1. Na3LiH4Te4 (P1): PBEsol calculated band gap E_g 2.34 eV
2. Hf2Ti2CN (Pm): PBEsol longitudinal sound velocity v_l (polycrystalline) 6.080 km/s, polycrystalline shear wave velocity 3.475 km/s, Θ_D (elastic) 477.0 K
3. PtPN (P213): HISS calculated band gap E_g 2.72 eV
4. Ga2BN2P (Imm2): r2SCAN min. optical phonon freq. at Γ (imag. as negative) 183.5 1/cm, average lattice thermal conductivity at 300 K 83.19 W/m·K, lattice thermal conductivity (κ_xx + κ_yy + κ_zz)/3 at 300 K with one isotope per element 89.06 W/m·K
5. PbHg4Se4Te (I-4m2): HISS calculated band gap E_g 0.77 eV
6. ScSb3Se4S2 (Pm): rVV10 volume 26.6 Å³/atom
7. ZnNbF6 (P312): r2SCAN DOS within ~0.2 eV of E_F 1.549 states/eV per atom
8. HfSi5C6 (R3): MS1 direction-averaged hole mass m_h (harmonic mean) 1.098 m0
9. silver thiophosphate (Pmn21), -0.5% isotropic strain within the (100) plane: evGW0@r²SCAN calculated band gap E_g 2.26 eV [lab value: unstrained Ag3PS4 (Pmn21): band gap 2.43 eV (powder, diffuse reflectance)]
10. Sc2In2BN5 (R3m): r2SCAN (remark: doubtful) electron effective mass 0.47 m0
11. CdZn4S4Se (I-4m2): HSE06 (remark: doubtful: it includes the strain energy of another functional's geometry) formation enthalpy -0.90 eV/atom
12. Cu3Sn (I4/mmm): HSE12 (remark: doubtful) Fermi velocity averaged over the Fermi surface 12.18 10⁵ m/s
13. NiCuAl2 (R3m): PBEsol bulk modulus B_0 126 GPa
14. Al5P2As2Sb (Imm2): r2SCAN bulk modulus B_0 77 GPa
15. TeSe3O8 (Ama2), -3% uniaxial deformation along [010], cell otherwise fixed: HSE06+D3(BJ) min. optical phonon freq. at Γ (imag. as negative) 26.74 1/cm
16. V3Mo (P4/mmm): HSE06 min. optical phonon freq. at Γ (imag. as negative) 211.0 1/cm
17. chalcopyrite ZnSiP2 (I-42d), +2% biaxial strain in the (100) plane: r2SCAN calculated band gap E_g 1.50 eV [lab value: unstrained ZnSiP2 (chalcopyrite, I-42d): band gap 2.07 eV (pseudodirect)]
18. CaCu2SiS2Se2 (Fmm2): HSE06 formation enthalpy -0.93 eV/atom
19. CsRbLi4AsP (Pmm2): DD-RSH-CAM calculated direct band gap 1.813 eV
20. VPd2Ag (Fmmm): r2SCAN volume 15.2 Å³/atom
21. CrVO4-type indium vanadate, +0.75% isotropic strain within the (100) plane: r2SCAN volume 13.7 Å³/atom [lab value: unstrained InVO4 (Cmcm): volume 13.53 Å³/atom (diffraction)]
22. ScCuSn (P63mc), keeping the ScPtSn lattice: LAK DOS within ~0.2 eV of E_F 0.170 states/eV per atom
23. Ta5Ni (P-1): PET-OMat-S (machine-learned potential) volume 17.1 Å³/atom
24. Al2BP3 (P3m1): PET-OMat-S (machine-learned potential) volume 17.8 Å³/atom
25. YZrNi4Ga2 (P-6m2): vdW-DF3-opt2 volume 15.1 Å³/atom
26. LaScPt2Zn (I-4m2), +3% isotropic strain within the (001) plane: PBEsol calculated band gap E_g 0.00 eV
27. Ga5P4As (Imm2): r2SCAN volume 20.7 Å³/atom
28. D019 MoIr3, +0.75% isotropic strain within the (0001) plane: r2SCAN length of lattice vector a 5.545 Å, cell length c 4.366 Å, D_calc 19.22 g/cm3, avg. NN distance r_NN 2.706 Å, minimum first-shell distance around Ir 2.705 Å, distance from Ir to its farthest first-shell neighbor 2.776 Å [lab value: unstrained MoIr3 (P63/mmc): a = 5.487, c = 4.385 Å (polycrystal, X-ray powder diffraction)]
29. MgMoN2 (P63/mmc), (11-20) plane strained biaxially by +2.4%, remaining dimensions unchanged: PET-OMat-S (machine-learned potential) E_strain 18.52 meV per atom, mean biaxial stress (tension positive) 12.36 GPa
30. VNi (P21/m), -1.6% uniaxial strain along [010]: SevenNet-l3i5 (machine-learned potential) volume 11.7 Å³/atom
31. chromium ditelluride (Cmcm): rVV10+SOC magnetization M 0.00 Bohr magnetons per atom [lab value: CrTe2 (P-3m1): saturation moment per atom 0.7 μB (magnetisation)]
32. BeZn2CdSeTe3 (Pm): MACE-MPA-0 (machine-learned potential) volume 28.0 Å³/atom